DFT results

GGA-PBEsol run on Sn, (111)-oriented film, about 8 Å thick, with Sb for the outermost Sn finished: N(E) within ~0.2 eV of E_F = 0.647 states/eV per atom
SCAN run on TiSi, (100)-oriented film, about 10 Å thick, with V for the outermost Si finished: workfunction = 3.96 eV
RPBE run on Zn3MgO4(010) in Cm, 6.5 Å film finished: VBM depth below vacuum = 5.46 eV
mBJ run on PbRb2Cl6 in Fm-3m, lead-site bismuth (BiPb), 1 in 4 finished: net spin magnetic moment per cell = 1 Bohr magnetons, highest spin magnetic moment among all atomic sites = 0.139 Bohr magnetons
vdW-DF-C09 run on Ni2BaP2(100) in I4/mmm, 4.0 Å film finished: N(E) within ~0.2 eV of E_F = 0.490 states/eV per atom
GGA-PBE run on SnSi2Ge3 in Imm2 finished: V/N = 24.3 A^3/atom
PET-OMAD-S (machine-learned potential) run on Cd2TeS in P-4m2, neutral missing tellurium atom (VTe), 32-atom cell, from the pure elements finished: formation energy E_f = 2.10 eV
SevenNet-l3i5+D3(BJ) (machine-learned potential) run on MgSiO3 in R3c finished: V/N = 8.4 A^3/atom [experiment: MgSiO3 (Pbca): volume = 10.39 Å³/atom (diffraction)]
rVV10 run on MoWTe4 in P-6m2, tellurium-site arsenic (AsTe) (next to 3 W), 1 in 16 finished: substitution energy E_sub = 0.53 eV
GGA-PBEsol run on PbGe3 in P-4m2, Sb substituting for Pb, 1 in 8 finished: N(E) within ~0.4 eV of E_F = 0.163 states/eV per atom
HSE06@PBE run on rock-salt LiCl in Fm-3m, (001) surface, 7.7 Å film finished: theoretical band gap E_g = 7.01 eV [experiment: bulk LiCl (Fm-3m): band gap = 9.5 eV (approximate, exciton absorption not clearly separated, optical absorption)]
GGA-PBEsol run on Al2PAs in Pmn21 finished: formation energy from the elements = -0.50 eV/atom
GGA-PBEsol run on In3GaS4, sheet finished: average nearest-neighbor distance = 2.447 angstrom, z_max − z_min of the atomic positions = 5.147 angstrom, a-axis lattice constant = 3.764 angstrom, b = 6.534 angstrom, average nearest-neighbor distance around In (CN = 4) = 2.558 angstrom, average nearest-neighbor distance around Ga (CN = 4) = 2.436 angstrom
PBEsol+D3 run on Al3Ga3As2PSb3(10-10) in P31m, 18.8 Å film (remark: doubtful: it includes the strain energy of another functional's geometry) finished: specific surface energy = 0.67 J/m2
SevenNet-l3i5 (machine-learned potential) run on cotunnite-type SrH2 in Pnma finished: formation energy from the elements = -0.53 eV/atom [experiment: formation enthalpy = -42.3 kcal/mol, or -0.611 eV/atom (distorted PbCl2 type)]
GGA-PBEsol run on SiGe5N8 in Pm, neutral missing nitrogen atom (VN) (site 7 of 8), 28-atom cell finished: average outward displacement of the defect's nearest neighbors = 0.145 angstrom, greatest distance moved by any host atom = 0.827 angstrom